LDA gives PdFe2Pt4Ni5 in Pmm2 a density of states N(E) averaged over approximately E_F ± 0.4 eV of 1.100 states/eV per atom, a spin polarization P close to the Fermi level of -33.96 % and a maximum local spin moment of 2.861 Bohr magnetons.
As measured, HfO2 (phase not stated) has an electronic permittivity of 4 (from refractive index squared) and a refractive index of 1.95 (infrared). PBEsol predicts that rutile HfO2 has an average high-frequency dielectric constant of 4.723, a direction-averaged n(0) of 2.173 and a birefringence (n_e − n_o) of 0.134.
LDA predicts that MgZn2O3 in Cmc21 (+1.5% shear strain between [010] and [100]) has a hole conductivity effective mass (directional harmonic mean) of 0.881 m₀, an energy difference ΔE with respect to the unstrained lattice of 0.330 meV atom⁻¹ and a shear stress component of 0.617 GPa.
Experimentally, Si (Fd-3m) has a volume of 20.02 Å³/atom (298 K, diffraction). PBEsol predicts that simple cubic Si has a V/N of 15.9 Å³ per atom.
LDA predicts that a 2D sheet of CdH2O2 has an average two-dimensional elastic modulus E_2D of 37.10 N/m.
PBE0@PBE gives BeCd4Zn3Te8 in No. 6 (+2% biaxial strain in the (100) plane, other dimensions held) a computed min. direct gap of 2.508 eV.
PBE+U predicts that Rb2AuVF8 in No. 71 has a V/N of 18.4 Å³ per atom.
LAK predicts that HfWTi2O8 in No. 8 has a density of states N(E) averaged over approximately E_F ± 0.4 eV of 0.313 states/eV per atom.
MS2 predicts that Ga3AsSb2 in P3m1 (+1% biaxial strain in the (0001) plane) has a computed energy band gap of 0.00 eV.
PBEsol predicts that RuPdTi2Ge4 in No. 6 has a density of states N(E) averaged over approximately E_F ± 0.2 eV of 0.639 states/eV per atom.
PBEsol predicts that CsRbBi2F8 in P2/m (-1% biaxial strain in the (010) plane) has a longest F bond length in the first coordination shell of 2.567 Å and an out-of-plane strain ε_⊥ for the (010) orientation of 0.905 %.
r2SCAN gives ordered ZnS0.5Se0.5 in No. 156 (-1% biaxial strain in the (0001) plane) a softest optical mode frequency at q = 0 (negative if unstable) of 62.59 cm^-1.